When Ba4CuAuAs2 [P4/mmm, No. 123] is calculated with PBEsol, the theoretical lowest direct band-gap energy E_dir is 0.571 eV.
We ran rVV10 on C6H16Al2Cl4N2 [P-1, No. 2] and found that its theoretical lowest direct band-gap energy E_dir is 5.487 eV.
When K2SiAsP [Ima2, No. 46] (-0.8% uniaxial strain along [001]) is calculated with BEEF-vdW, the theoretical lowest direct band-gap energy E_dir is 1.657 eV.
We ran HSE06 on Ca3N2 [P63/mmc, No. 194] and found that its theoretical lowest direct band-gap energy E_dir is 2.388 eV. When Ca3N2 (α, anti-bixbyite, Ia-3) is measured, the band gap is 1.55 eV.
We ran HSEsol on CdZnTe2 [P-4m2, No. 115] and found that its theoretical lowest direct band-gap energy E_dir is 1.587 eV and its median optical transition energy is 4.917 eV.
We ran HSE06 on CsScTe2 [P63/mmc] (on the lattice of RbScTe2) and found that its theoretical lowest direct band-gap energy E_dir is 2.401 eV and its hole effective mass mh* harmonically averaged over directions is 0.372 m_0.
When CSe2 [Pnma, No. 62] (at 2 GPa) is calculated with LDA, the theoretical lowest direct band-gap energy E_dir is 1.857 eV.
When Ca3Y2MoO9 [P-3m1, No. 164] is calculated with evGW0@r²SCAN, the theoretical lowest direct band-gap energy E_dir is 4.184 eV.
We ran LDA on Cd3Zn3Se5Te [P3m1, No. 156] and found that its theoretical lowest direct band-gap energy E_dir is 0.182 eV.
We ran B3PW91 on Ba2BiSbO6 [Cm, No. 8] and found that its theoretical lowest direct band-gap energy E_dir is 2.014 eV and its median optical transition energy is 7.741 eV.
We ran revTPSS on MgZn5S3Te3 [P3m1, No. 156] and found that its theoretical lowest direct band-gap energy E_dir is 0.386 eV.
When GeSe2 [P41212, No. 92] is calculated with MS2, the theoretical lowest direct band-gap energy E_dir is 1.910 eV. When GeSe2 (P21/c) is measured, the band gap is 2.5 eV (crystalline).
We ran PBE0 on MgSnS3 [R-3, No. 148] and found that its theoretical lowest direct band-gap energy E_dir is 3.249 eV.
We ran DSH on β-CuCNS [R3m] and found that its theoretical lowest direct band-gap energy E_dir is 4.824 eV. When CuCNS (rhombohedral beta-CuCNS, R3m) is measured, the smallest direct gap is 3.84 eV (film, UV-vis absorption).
When a sheet of InSbSiTe4 is calculated with LDA (remark: doubtful: the gap is so narrow that the bands may be crossed or inverted), the theoretical lowest direct band-gap energy E_dir is 0.332 eV.
When Ag6Ge2O7 [P21, No. 4] (-2% uniaxial strain along [001]) is calculated with TM (remark: doubtful: the gap is so narrow that the bands may be crossed or inverted), the theoretical lowest direct band-gap energy E_dir is 0.208 eV.
When In8Al2AsPSb8 [C222, No. 21] is calculated with GAM (remark: doubtful: the gap is so narrow that the bands may be crossed or inverted), the theoretical lowest direct band-gap energy E_dir is 0.035 eV.
We ran HSE06+D3 on C7H5NO5 [P-1, No. 2] (+0.8% biaxial strain in the (100) plane) and found that its theoretical lowest direct band-gap energy E_dir is 3.655 eV, its hole effective mass mh* harmonically averaged over directions is 2.999 m_0, its energy difference ΔE with respect to the unstrained lattice is 0.022 meV/atom and its mean in-plane stress (negative in compression) is 0.146 GPa.
When Ca2UAs2O10 [C2/m, No. 12] is calculated with ωB97X, the theoretical lowest direct band-gap energy E_dir is 9.655 eV.
We ran WC on PbMgS2 [P3m1, No. 156] (at 2 GPa) and found that its theoretical lowest direct band-gap energy E_dir is 1.433 eV.
We ran PBEsol on InCuSnS3 [Ama2, No. 40] and found that its theoretical lowest direct band-gap energy E_dir is 0.679 eV.
We ran AM05 on ScSF [P63/mmc, No. 194] and found that its theoretical lowest direct band-gap energy E_dir is 1.416 eV.
When CF4 phase II (at 8 GPa) is calculated with CAM-B3LYP, the theoretical lowest direct band-gap energy E_dir is 16.36 eV.
We ran HSE06 on Cs6BiSbSe6 [R3m, No. 160] (on the lattice of Cs6BiSbTe6) and found that its theoretical lowest direct band-gap energy E_dir is 2.556 eV and its median optical transition energy is 6.012 eV.